DFT results

Formula; Space group; Case; measured; Functional; Remark; Result
BaCdF4; R-3m; -; -; SevenNet-0 (machine-learned potential); -; lowest optical phonon frequency at Γ (imaginary shown as negative) 38.22 cm^-1
Y4Mn3ZnO12; P-1; -; -; PBE+U; -; largest local spin magnetic moment μ_spin 3.890 μ_B
alpha-AuO2F6; -; uniaxial [100] strain of -1%; unstrained AuO2F6 (P-1): volume = 13.06 Å³/atom (diffraction); r2SCAN+D3(BJ); -; cell volume per atom 12 Å^3/atom
Hf3Nb2C5; I4/mmm; -; -; WC; doubtful: it includes the strain energy of another functional's geometry; E_form -0.9 eV per atom
Sr2ZrRuO6; P4/mbm; -; -; DFT (LDA); -; "a-axis length 5.527 Å; c-axis lattice parameter 8.091 Å; D_calc 6.228 g cm⁻³; average nearest-neighbor distance ⟨dNN⟩ 2.100 Å; shortest Zr–neighbor distance in the first coordination shell 2.040 Å; maximum first-shell bond length around zirconium 2.064 Å"
Cd3MgCo2O6; P31m; -; -; DFT-PBEsol; not the ground state; E_form -1.1 eV per atom
NbMo; Cmmm; pressure: 4 GPa; -; DFT (LDA); -; cell volume per atom 16 Å^3/atom
TaNbP2; Pc; -1.5% biaxial strain in the (001) plane; -; DFT (LDA); -; "E(ε) − E(0) 9.445 meV per atom; direction-averaged in-plane stress σip (positive for tension) -6.406 GPa"
hexagonal BN; -; -; volume = 9.04 Å³/atom (diffraction); r2SCAN+rVV10; -; cell volume per atom 9 Å^3/atom
SnGe3Se2Te2; Pm; -; -; HSE06@PBE; -; theoretical bandgap 0.6 eV
MoTeSe; R3m; biaxial ε∥ = +3%, (0001) plane; -; DFT-HSE06; -; theoretical direct band gap 1.610 eV
Hf5O4N; R-3m; in the unit cell of Hf5C4N; -; revTPSS; -; DOS within ~0.2 eV of EF 0.437 states/eV per atom
Cd6SeTe5; P-3m1; -; -; PET-MAD-S 1.6 (machine-learned potential); -; "Voigt–Reuss–Hill shear modulus 25.63 GPa; Hill Young's modulus EH 65.96 GPa; elastic stiffness c11 84.38 GPa; elastic stiffness c12 34.08 GPa; elastic stiffness c13 35.81 GPa; elastic stiffness c33 83.29 GPa"
Ag2In; Amm2; -; -; SCAN; -; theoretical bandgap 0.0 eV
ReWS4; P-3m1; -; -; PBE+D3(BJ); -; "D_calc 8.025 g cm⁻³; average nearest-neighbor distance ⟨dNN⟩ 2.399 Å; a-axis length 3.156 Å; c-axis lattice parameter 23.91 Å; avg. NN distance at the Re site (6 neighbors) 2.395 Å"
4H-ZnS; -; -; "a = 3.814, c = 12.46 Å (4H); ZnS (phase not stated): density = 4.1 g/cm³ (Ag-activated, small amount)"; DFT-r2SCAN; -; "D_calc 4.136 g cm⁻³; average nearest-neighbor distance ⟨dNN⟩ 2.333 Å; a-axis length 3.808 Å; c-axis lattice parameter 12.46 Å; minimum Zn–neighbor distance d_min 2.332 Å"
ZrTa2N3; I4/mmm; -; -; SevenNet-0 (machine-learned potential); -; E_form -1.2 eV per atom
InPbAsI2; P-6m2; -; -; rVV10; -; DOS within ~0.2 eV of EF 0.122 states/eV per atom
ZrTi3N4; Pm-3m; -1% uniaxial strain along [001]; -; LDA (VWN); -; DOS within ~0.2 eV of EF 0.412 states/eV per atom
α-ZnSO4; -; uniaxial [010] strain of +1.6%; -; DFT-PBEsol; -; "maximum first-shell bond length around sulfur 1.515 Å; mean lateral strain ε_lat -0.310 %"
In3GaTe2Se2; P3m1; uniaxial [1-100] strain of -4.5%; -; PBE+D3(BJ); without LO-TO splitting; highest Γ-point phonon frequency 250 cm^-1
rocksalt PbTe; -; -; band gap = 0.31 eV (direct); AM05; -; theoretical bandgap 0.8 eV
Cr4S3OBr4; -; sheet, in-plane strain: +2%, biaxial; -; HSE03; doubtful: the step to a band edge, which was taken from another method's bands, may not hold here; theoretical bandgap 1.7 eV
Ta6V3Fe3C2; Imm2; -; -; DFT-PBE; -; theoretical Eg sampled on the k-grid (possibly larger than the full-zone gap, set to 0 when less than 0.1 eV) 0.00 eV
BaNi2GeAs; C2/m; -; -; SevenNet-0 (machine-learned potential); -; incompressibility 60 GPa
K6CdTe4; P63mc; -; band gap = 2.51 eV (powder, optical); DFT-PBE; -; theoretical bandgap 1.7 eV
Heusler Co2FeGe; Fm-3m; -; saturation moment per atom = 1.385 μB (full-Heusler); DFT-PBEsol; -; total magnetic moment per atom 1.4 μ_B/atom
GaAl3AsSb3; Cm; -; -; HSE06@PBE; -; theoretical direct band gap 1.055 eV
WSiC2; Pm; -; -; DFT-PBE; -; E_form 0.3 eV per atom
CrNbSe4; -; sheet, in-plane strain: +2.4%, biaxial; -; PW91; doubtful; work function Φ 5.5 eV
Zr4WSi5; R-3m; pressure: 6 GPa; -; DFT-r2SCAN; -; theoretical bandgap 0.0 eV
Mn2P2S3Se3; Cm; -1.5% biaxial strain in the (001) plane, other dimensions held; unstrained MnPS1.5Se1.5 (alloy, layered rhombohedral, MnPSe3 type, R-3): ordered moment = 4.37 μB (for Mn, 15 K, neutron magnetic PDF); PBE0; -; largest local spin magnetic moment μ_spin 4.428 μ_B